Simulation summary

crystal & space group & system & functional & calculated band gap [eV] & experiment \\
\hline
Mg2SrTeO6 & #148 & under an applied pressure of 2.5 GPa & HSE06 & 5.1 & - \\
Au2GeO3 & Cc & - & PBE0 & 2.3 & - \\
IrTaGe & #216 & - & LDA & 0.9 & band gap 1.64 eV (cubic half-Heusler (LiAlSi-type), ceramic, 300 K, UV-vis diffuse reflectance) \\
AlAgS2 & #115 & - & DSH & 3.3 & AlAgS2 (chalcopyrite, I-42d): band gap 3.13 eV \\
Ga5N2AsSb2 & #8 & - & HISS & 0.0 & - \\
Ca3SiO & #74 & under uniaxial strain of -2.4% in the [010] direction & ωB97X & 3.9 & unstrained Ca3SiO (Imma): band gap 0.87 eV (powder, diffuse reflectance) \\
AsNO & #9 & - & PBEsol & 2.3 & - \\
AgSn2 & Fm-3m & +1.6% biaxial strain in the (111) plane, other dimensions held & HSE06 & 0.0 & - \\